Formula; Symmetry; System; Method; Remark; Result; lab value
hexagonal YSi2; P6/mmm, no. 191; (0001) biaxial strain, ε = +1%; PBEsol; -; "lattice constant a 4.110 Å; lattice constant c 3.862 Å; density 4.263 g/cm³; mean distance to the nearest neighbour 2.602 Å; shortest distance from Y to its first shell of neighbours 3.059 Å; longest distance from Y to its first shell of neighbours 3.059 Å"; "unstrained YSi2 (P6/mmm): a = 3.83, c = 4.14 Å (diffraction); unstrained YSi2 (hexagonal, P6/mmm): density = 4.265 g/cm³ (X-ray)"
4H-SiC; -; (0001) biaxial strain, ε = +2.4%; HSE06@PBE; -; calculated band gap 3.01 eV; unstrained SiC (4H, P63mc): band gap = 3.2 eV (indirect)
trigonal TiMoS2Se2; P3m1, no. 156; -; LDA; -; density of states at the Fermi level 0.211 states/eV per atom; -
Ga3AsP2O12; C2; +1.6% biaxial strain in the (100) plane; HSE06@PBE; -; calculated smallest direct gap 6.024 eV; -
hexagonal WS2; P6_3/mmc, no. 194; -1.5% [1-100] uniaxial strain; PET-OMat-S+D3(BJ) (machine-learned potential); -; volume 17.5 Å³/atom; unstrained WS2 (P63/mmc): volume = 17.68 Å³/atom (diffraction)
ZrSnSSe3; P3m1; -1.2% biaxial strain in the (0001) plane; r²SCAN+D3(BJ); -; "lattice constant a 3.730 Å; lattice constant c 12.34 Å; density 5.348 g/cm³; mean distance to the nearest neighbour 2.645 Å; shortest distance from Se to its first shell of neighbours 2.685 Å; longest distance from Se to its first shell of neighbours 2.693 Å"; -
monoclinic GaInY2N4; P2/m, no. 10; -; LDA; -; bulk modulus 184 GPa; -
B1 MgO; -; P = 6 GPa; PBE+D3; -; electron effective mass 0.36 m_e; -
MnCoPtNi; Pmmm; -; optB88-vdW; doubtful; mean Fermi velocity 2.586 10⁵ m/s; -
rhombohedral LaCrO3; -; -; SevenNet-0 (machine-learned potential); not the ground state; energy relative to the Pm-3m structure -69.90 meV/atom; -
monoclinic Cd5S4Se; Cm, no. 8; -; WC; -; formation energy -0.64 eV/atom; -
orthorhombic Sr2HfZrO6; Pmna, no. 53; -; MACE-MPA-0 (machine-learned potential); -; volume 14.2 Å³/atom; -
trigonal NiCuAl; P3m1, no. 156; -; r²SCAN; -; "density of states within about 0.2 eV of the Fermi level 0.506 states/eV per atom; mean Fermi velocity 5.170 10⁵ m/s"; -
Ge4SSe3; Pm; +1% uniaxial strain along [100]; LDA; -; calculated smallest direct gap 0.912 eV; -
monoclinic Cd4CuGaO6; P2/m, no. 10; -; PBEsol; -; volume 12.1 Å³/atom; -
InGa2PSb2; I-4m2; -; LDA; -; formation energy -0.13 eV/atom; -
PbO2; P42/mnm; -; PW91; -; volume 16.2 Å³/atom; volume = 13.88 Å³/atom (diffraction)
orthorhombic RuIrGeSi; Pmn2_1, no. 31; -; SevenNet-0 (machine-learned potential); without LO-TO splitting; highest zone-center phonon 321 cm-1; -
orthorhombic TiGe2O6; C222, no. 21; -; r²SCAN; -; calculated smallest direct gap 4.643 eV; -
monoclinic HfSn3Se8; P2/m, no. 10; -; vdW-DF; doubtful: it includes the strain energy of another functional's geometry; formation energy -0.51 eV/atom; -
monoclinic WMo5N6; C2/m, no. 12; under +3.38% shear between [100] and [001]; PBE; -; "mean distance to the nearest neighbour 2.149 Å; shortest distance from Mo to its first shell of neighbours 2.138 Å; longest distance from Mo to its first shell of neighbours 2.225 Å"; -
Zr3NbC4; R-3m; -2% biaxial strain in the (0001) plane; r²SCAN; -; strain normal to the (0001) plane 1.115 %; -
orthorhombic Na2NiCrF7; Imma, no. 74; -; PBE+U; -; formation energy -2.89 eV/atom; -
orthorhombic Ta2O5; Pmm2, no. 25; under +4.5% shear between [100] and [001]; PBEsol; -; "energy relative to the unstrained cell 5.675 meV/atom; shear stress 3.259 GPa"; -
trigonal InGaN2; P3m1, no. 156; -; PBE; -; bulk modulus 139 GPa; -
cubic Na4MoWO8; F-43m, no. 216; -; HSE06@PBE; -; calculated smallest direct gap 6.431 eV; -
C14 Laves phase ThMn2; P6_3/mmc, no. 194; -; r²SCAN; -; "density of states within about 0.4 eV of the Fermi level 1.055 states/eV per atom; spin polarisation near the Fermi level -33.70 %; largest spin moment on one atom 3.627 μB"; -
monoclinic HfTa2NbC4; P2/m, no. 10; -; r²SCAN; -; "shortest distance from Hf to its first shell of neighbours 2.276 Å; longest distance from Hf to its first shell of neighbours 2.280 Å"; -
MoReSe3Te; P3m1; -; LDA; doubtful: it includes the strain energy of another functional's geometry; formation energy -0.29 eV/atom; -
orthorhombic Er3Mn3Sb4; Fdd2, no. 43; -; PBE; -; volume 23.2 Å³/atom; -
trigonal Re2S3Se; P3m1, no. 156; -; PBE; -; "density of states within about 0.2 eV of the Fermi level 0.775 states/eV per atom; spin polarisation near the Fermi level 16.97 %; largest spin moment on one atom 0.325 μB"; -
monoclinic Pt3Ni3GeSi2; Pm, no. 6; -; PBEsol; -; density of states within about 0.2 eV of the Fermi level 0.245 states/eV per atom; -